DFT results

We ran PBE+D3 on ordered GaP0.8As0.2(11-20) surface (R3m) (slab thickness = 5.8 Å) and found that its theoretical bandgap energy is 0.35 eV. Measurements on bulk GaP0.8As0.2 (alloy, F-43m) find a band gap of 2.2 eV (300 K). When ordered HfS1.5Se0.5 (P3m1) is calculated with TPSS, the theoretical max. energy gap near E_F is 0.701 eV and the theoretical energy of the lowest unoccupied state relative to the highest occupied state is 0.701 eV. We ran r²SCAN on B2 cesium chloride(110) surface (slab thickness = 11.5 Å) and found that its E_vac − E_VBM is 5.71 eV. Measurements on CsCl (Pm-3m) find an ionisation energy of 7.71 eV (photoelectric threshold). We ran r²SCAN on ordered In0.5Al0.5As(11-20) surface (P3m1) (slab thickness = 6.2 Å) and found that its electron affinity is 4.34 eV. When ordered W0.5Mo0.5(010) surface (Cmmm) (slab thickness = 13.5 Å) is calculated with PBE (remark: doubtful), the electronic DOS in a window of about ±0.2 eV centered on the Fermi energy is 0.711 states/eV per atom. We ran r²SCAN on B substituting for C in LiC6 (P6/mmm) (8.33% B) and found that its lattice constant a is 4.357 Å, its unit-cell parameter c is 3.735 Å, its mean dopant–neighbour distance over the 3 closest atoms is 1.501 Å and its lattice volume change on a per-atom basis is 4.382 %. When AlInS3(10-10) surface (P6_3/mmc) (slab thickness = 6.8 Å) is calculated with PET-OMAD-S (machine-learned potential), the surface energy γ is 0.24 J m-2. When the (010) facet of baddeleyite (zirconia) (slab thickness = 10.5 Å) is calculated with PBE, the theoretical bandgap energy is 1.99 eV. In the lab, bulk ZrO2 (P21/c) shows a band gap of 5.5 eV.